Simulation summary

In the lab, unstrained TiO2 (P42/mnm) shows a volume of 10.39 Å³/atom (300 K, diffraction). We ran PBE on TiO2 (Fd-3m) (-1.6% uniaxial strain along [001]) and found that its volume is 24.7 Å³/atom. When TaTiCa2O6 (I4/m) is calculated with MACE-MPA-0 (machine-learned potential), the volume is 12.2 Å³/atom. We ran PBEsol on AlNi2 (P-3m1) and found that its volume is 11.2 Å³/atom. When Ir3VB4 (P6_3/m) is calculated with PBE, the volume is 10.5 Å³/atom. We ran PET-OMAD-S (machine-learned potential) on HfAl2SnO6 (P4/mmm) (at 2 GPa) and found that its volume is 9.9 Å³/atom. When RhAl2 (P4/mmm) is calculated with WC, the volume is 16.7 Å³/atom. When Ni4GeSi3 (P2_1) (at 8 GPa) is calculated with PBEsol, the volume is 11.7 Å³/atom. When Ca4RbAsO3 (P-6m2) (-0.8% uniaxial strain along [0001]) is calculated with r2SCAN, the volume is 24.3 Å³/atom. We ran PBEsol on Ni6CoMn (P4/mmm) and found that its volume is 10.6 Å³/atom. We ran PET-OMat-S (machine-learned potential) on Y2O2Se (I4/mmm) (at 6 GPa) and found that its volume is 16.7 Å³/atom. When SrCaTi2O6 (P4/mmm) is calculated with PBE, the volume is 12.0 Å³/atom. When TiSi3O8 (R-3m) is calculated with PBEsol, the volume is 18.8 Å³/atom. We ran PBEsol on AlCuNBr (I2_12_12_1) (+1.6% biaxial strain in the (001) plane) and found that its volume is 16.5 Å³/atom. We ran MACE-MPA-0 (machine-learned potential) on Ga2PAs (P-4m2) (+0.5% biaxial strain in the (100) plane) and found that its volume is 22.4 Å³/atom. We ran PBE+U on MnGdP (P-62m) and found that its volume is 18.1 Å³/atom. We ran r2SCAN on TiSiO4 (F-43m) and found that its volume is 20.5 Å³/atom. In the lab, unstrained Ge (Fd-3m) shows a volume of 22.63 Å³/atom (298 K, diffraction). When 4H-Ge (P6_3/mmc) (+2.25% biaxial strain in the (10-10) plane) is calculated with MS2, the volume is 23.8 Å³/atom. When SnGeSi (Cm) (-1.6% biaxial strain in the (001) plane) is calculated with GFN1-xTB (tight binding), the volume is 25.4 Å³/atom. When CdPbRb2Cl6 (P4/mmm) is calculated with AM05, the volume is 33.0 Å³/atom. When Zr2SrBaO6 (R3m) is calculated with PBEsol, the volume is 14.4 Å³/atom. When Pb3Sn2Si3 (Pm) (at 3 GPa) is calculated with PBE, the volume is 29.7 Å³/atom. We ran SevenNet-l3i5 (machine-learned potential) on Zr2HfSiN2 (Amm2) and found that its volume is 17.0 Å³/atom. When WNbTa2O8 (Imm2) (-1.6% biaxial strain in the (001) plane) is calculated with PBEsol, the volume is 11.4 Å³/atom. Experiment gives unstrained SbNbO4 (Pna21) a volume of 13.47 Å³/atom (diffraction). When SbNbO4 (Pna21) (+1% biaxial strain in the (001) plane) is calculated with r2SCAN, the volume is 13.8 Å³/atom. We ran PET-OMat-S (machine-learned potential) on SnHgPb3S5 (I4mm) (at 2 GPa) and found that its volume is 24.9 Å³/atom. When Mo2NbTa (C2/m) is calculated with PET-OMat-S (machine-learned potential), the volume is 16.9 Å³/atom. We ran PBEsol on Pb2SSe (R-3m) and found that its volume is 27.0 Å³/atom. We ran PBE+U on Ni9Ca2O13 (C2/m) and found that its volume is 10.1 Å³/atom. We ran PET-OMat-S (machine-learned potential) on Nb2CuAl (Pmmm) (+1% biaxial strain in the (001) plane) and found that its volume is 16.2 Å³/atom. We ran SevenNet-l3i5 (machine-learned potential) on Hf4N3 (I4/mmm) (-0.5% biaxial strain in the (001) plane) and found that its volume is 13.3 Å³/atom. When Zn4MgSeTe4 (Imm2) (+2.4% uniaxial strain along [001]) is calculated with PBE, the volume is 29.4 Å³/atom. We ran Stillinger-Weber (force field) on HgCd5S3Te3 (P3m1) and found that its volume is 29.1 Å³/atom.